First-principles data

Task: estimate the PBEsol result for Ca₂CoO₃ (calcium cobalt oxide) [C2/m] (remark: not the ground state).
Answer: average volume per atom 12 Å³ per atom
Experimentally, Ca2CoO3 (Cm) has a volume of 19.71 Å³/atom (diffraction).

Task: estimate the r2SCAN result for intermetallic Nb₆MoPd [Cmmm] (external pressure of 3 GPa).
Answer: length of lattice vector a 6.455 Å, cell parameter along the b axis 12.90 Å, c 3.271 Å, mass density 9.266 g/cc, average nearest-neighbor distance 2.788 Å and shortest Nb–neighbor distance in the first coordination shell 2.770 Å